Simulation summary

EuNiIr (Imma) was studied in DFT (r2SCAN), where its formation enthalpy equals -0.42 eV atom⁻¹.

KAu2Bi (P4/nmm) was studied in r2SCAN+rVV10, where its formation enthalpy equals -0.20 eV atom⁻¹.

Na3TaO4 (C2/c) was studied in DFT (r2SCAN), where its formation enthalpy equals -2.52 eV atom⁻¹.

Within r2SCAN+rVV10, 2-manganese tetraphosphide is found to have a formation enthalpy of -0.37 eV atom⁻¹.

triclinic lithium manganese(III) oxide (LiMnO2) (P1) was studied in DFT (r2SCAN), where its formation enthalpy equals -2.16 eV atom⁻¹. Experimentally, LiMnO2 (Pmmn) has a formation enthalpy of -839.4 kJ/mol (powder, 300 K).

Within r2SCAN+U, cubic ordered Cs0.5Rb0.5MoF3 (F-43m) is found to have a formation enthalpy of -2.49 eV atom⁻¹.

TiFeSi (P-62m) was studied in DFT (PBE), where its formation enthalpy equals -0.72 eV atom⁻¹.

AuCl (I41/amd) was studied in r2SCAN+rVV10, where its formation enthalpy equals -0.31 eV atom⁻¹. In experiments on AuCl (I41/amd), the formation enthalpy is -35 kJ/mol, or -0.18 eV/atom (298 K, thermochemical tables).